Calculated properties

At the HSE06 level, a germanium dopant on an oxygen site (site 1 of 4) in Ga4CaO7 (C2/c, monoclinic) (1 out of 14) shows a lattice parameter a of 14.07 Å, a unit cell dimension b of 9.568 Å, a length of lattice vector c of 5.517 Å, a doped-site bond distance d_avg, averaged over the 2 nearest neighbours of 2.219 Å and a ΔV/V (per-atom volumes) of 10.26 %. According to optB86b-vdW, CdLiAgSiS4 (I-4, tetragonal) has a photon energy at which the absorption coefficient reaches 10 μm⁻¹ of 3.026 eV, a power reflection coefficient at 589 nm of 21.73 %, a real part of the complex refractive index at 589 nm of 2.745, an extinction coefficient at 589 nm of 0.061, a real part of the complex refractive index at 193 nm of 2.365 and an extinction coefficient at 193 nm of 1.474. According to HSE06, the (11-20) face of MoW2SiC4 (P3m1, trigonal) (slab thickness = 4.7 Å) (remark: doubtful: this k-mesh is coarse for a metal) has an E_vac − E_CBM of 4.38 eV. According to LDA, neutral indium on the scandium site (site 3 of 5) in GaIn2Sc5N8 (Cm, monoclinic) (supercell size: 32 atoms, reference: pure elements) (remark: doubtful: it includes the strain energy of another functional's geometry) has a defect formation energy of 4.80 eV. According to MACE-MPA-0 (machine-learned potential), the (110) face of Mo3V5 (P4/mmm, tetragonal) (slab thickness = 10.7 Å) has a surface formation energy of 2.67 J m-2. At the HSE06 level, the (101) surface of Ta5W4Zn (P4/mmm) (6.3 Å film) (remark: doubtful: it includes the strain energy of another functional's geometry) shows a surface formation energy of 3.58 J m-2. According to PET-MAD-S 1.6 (machine-learned potential), TlLaSeTe (R3m, rhombohedral) has an average volume per atom of 35.5 Å^3/atom. According to rev-vdW-DF2, Al4GaInSe6 (Cm, monoclinic) has a heat of formation of -0.65 eV per atom. At the GW (G0W0 from r2SCAN) level, Ga2AgS3I (P1, triclinic) shows a theoretical widest band gap in the vicinity of the Fermi level of 2.430 eV and a theoretical HOMO-LUMO energy gap ΔE_HL of 2.430 eV. According to BEEF-vdW, the (10-10) face of Zn2Ni3Ti (P-3m1, trigonal) (slab thickness = 3.5 Å) has a workfunction of 3.89 eV. At the PBEsol level, AlHf4GeB2 (Amm2, orthorhombic) shows a density of states within about 0.4 eV of the Fermi energy of 0.600 states/eV per atom. At the PBEsol+DMFT level, a sheet of MoSSe (Pmma) (1 layer) shows a largest long-lived d-shell local moment in the paramagnetic state of 0.000 μ_B and a maximum instantaneous local moment of a d shell of 1.738 μ_B. At the SCAN+rVV10 level, Hg2CdC3N6 (C2/m, monoclinic) shows a theoretical bandgap of 1.21 eV. At the PBEsol level, an iron dopant on a copper site in chalcopyrite-type CuPN2 (1 out of 8) shows a substitutional energy of 1.08 eV. At the PBEsol level, Al3GaGe2O10 (Pnn2) shows a photon energy at which the absorption coefficient reaches 10 μm⁻¹ of 5.104 eV, a power reflection coefficient at 589 nm of 8.596 %, a real part of the complex refractive index at 589 nm of 1.830, an extinction coefficient at 589 nm of 0.000, a real part of the complex refractive index at 193 nm of 2.070 and an extinction coefficient at 193 nm of 0.475. At the r2SCAN level, neutral scandium on the hafnium site in Ni5HfSc4 (P4/mmm, tetragonal) (supercell size: 40 atoms) shows an average outward breathing displacement of the defect's nearest neighbours of 0.049 Å and a maximum displacement of a host atom from its unrelaxed position of 0.049 Å. According to PBEsol+D3, the (100) face of InBiO3 (Pna2_1, orthorhombic) (slab thickness = 8.9 Å) (remark: doubtful: it includes the strain energy of another functional's geometry) has a surface formation energy of 1.26 J m-2. According to HSE12s, the (10-11) face of Pd4W (R-3m, rhombohedral) (slab thickness = 4.8 Å) has a density of states within about 0.2 eV of the Fermi energy of 0.691 states/eV per atom. At the r2SCAN level, the (001) face of MgB4 (Pnma, orthorhombic) (slab thickness = 3.7 Å) shows a mean distance to the closest neighbouring atom of 1.804 Å, a z_max − z_min of the slab's atomic positions of 2.289 Å and a smallest interatomic separation of 1.659 Å. According to HISS, the (100) face of GdTe2 (P4/nmm, tetragonal) (slab thickness = 11.0 Å) has a magnetic moment of 2.27 μB/atom. According to r2SCAN, S substituting for Br in Ag3Br2Cl2 (P-1) (1 in 10) has a lattice parameter a of 3.995 Å, a unit cell dimension b of 6.570 Å, a length of lattice vector c of 6.736 Å, a doped-site bond distance d_avg, averaged over the 4 nearest neighbours of 2.498 Å and a ΔV/V (per-atom volumes) of -1.040 %. According to PBEsol, Cu2Co2YMg (Imm2, orthorhombic) has an average volume per atom of 14.3 Å^3/atom. According to r2SCAN+rVV10, Pb4Sr2I5Br7 (Pm, monoclinic) has a conduction-band effective mass of 0.49 m_0. According to r2SCAN, a neutral Al-on-Sb antisite (site 3 of 4) in In2AlAsSb2 (P3m1) (36-atom cell, from the pure elements) has a defect formation energy of 2.42 eV. At the PBEsol level, a neutral vacant nitrogen site (next to 3 Ge and 1 Hf) in HfGe5N8 (R-3m, rhombohedral) (supercell size: 28 atoms, reference: pure elements) shows a defect formation energy of 1.46 eV. At the r2SCAN level, the (10-10) face of LiK5Sb2 (R-3m, rhombohedral) (slab thickness = 5.1 Å) shows a theoretical bandgap of 0.33 eV. At the MACE-MPA-0+D3(BJ) (machine-learned potential) level, a bismuth dopant on an indium site in wurtzite InAs (1 out of 18) shows a substitutional energy of 1.27 eV. At the AFQMC level, cubic CaGeO3 perovskite (Pm-3m) shows an average volume per atom of 10.4 Å^3/atom. As measured, CaGeO3 (Pnma) has a volume of 10.32 Å³/atom (diffraction). At the revM11 level, a gold dopant on an indium site in 3R-InAgO2 (1 out of 7) shows a theoretical widest band gap in the vicinity of the Fermi level of 7.093 eV, a theoretical HOMO-LUMO energy gap ΔE_HL of 7.093 eV, a M_tot per cell of 2 μ_B and a highest spin moment of any atom of 0.990 μ_B. As measured, undoped InAgO2 (3-layer polytype, R-3m) has a band gap of 2.1 eV (powder, diffuse reflectance). According to BLYP, the (001) face of Ti2TaO6 (P4_2/mnm, tetragonal) (slab thickness = 13.4 Å) has a magnetic moment of 0.10 μB/atom. According to HSE06, a (110)-cut slab of PtZr2Mg (approximately 12 Å thick, with Cd on the outermost Mg sites) has a theoretical bandgap of 0.00 eV. According to rev-vdW-DF2, PdSeS (P3m1, trigonal) has a density of states within about 0.4 eV of the Fermi energy of 0.380 states/eV per atom.